With PBE, we obtain for HfTiB₂ (space group Pmc2₁) (-4.5% biaxial strain parallel to (001), zero out-of-plane strain) a theoretical band gap of 0.00 eV. Calculations on CdZn₅O₆ (space group P3m1) (-0.5% equibiaxial strain in (0001)) with HSE06@PBE yield a theoretical band gap of 1.71 eV. When MoSeS (P3m1) is measured, the band gap is 1.96 eV (film, 1 layer, 13 K, scanning tunnelling spectroscopy). Calculations on MoSeS (space group P-3m1) (+1.2% biaxial strain in the (0001) plane) with GW (G₀W₀@LDA) (remark: doubtful: the step to a band edge, which was taken from another method's bands, may not hold here) yield a theoretical band gap of 1.09 eV. With HSE06@PBE, we obtain for Cd₂HgTe₃ (space group I4̄m2) (remark: doubtful: the k-mesh, or the interpolation on it, may be too coarse) a theoretical band gap of 0.87 eV.